| compound | space group | system | method | volume [Å³/atom] | measured |
|---|---|---|---|---|---|
| FeAl | Pm-3m, #221 | - | WC | 11.5 | volume = 12.32 Å³/atom (diffraction) |
| CaMg14Zr | P-6m2, #187 | - | PET-OMAD-S (machine-learned potential) | 23.2 | - |
| β-cristobalite SiO2 | I-42d, #122 | +1% isotropic strain within the (001) plane | PET-OMAD-S (machine-learned potential) | 15.5 | unstrained SiO2 (P3221): volume = 12.55 Å³/atom (diffraction) |
| 1T-SnSe2 | P-3m1, #164 | - | PBE+D3 | 26.5 | volume = 25.64 Å³/atom (diffraction) |
| Sr2ZrGeS6 | P-3m1, #164 | - | GGA-PBE | 23.8 | - |
| Sc2BC2 | I4/mmm, #139 | - | revTPSS | 11.8 | - |
| BaSrZr2O6 | P4/mmm, #123 | - | MACE-MPA-0 (machine-learned potential) | 15.1 | - |
| PdTe2 | P-3m1, #164 | +1.6% isotropic strain within the (0001) plane | GGA-PBE | 26.0 | unstrained PdTe2 (P-3m1): volume = 23.90 Å³/atom (113 K, diffraction) |
| Nb2MoN3 | P-6m2, #187 | under uniaxial strain of -3% in the [1-100] direction | GGA-PBEsol | 10.1 | - |
| ZrCuPb2 | P4/nmm, #129 | +3.6% isotropic strain within the (001) plane | MACE-MPA-0 (machine-learned potential) | 22.6 | - |
| NbVO4 | Cmmm, #65 | - | CHGNet 0.3.0 (machine-learned potential) | 11.6 | - |
| CoRhAl2 | P4/mmm, #123 | at 12 gigapascals | GGA-PBEsol | 11.6 | - |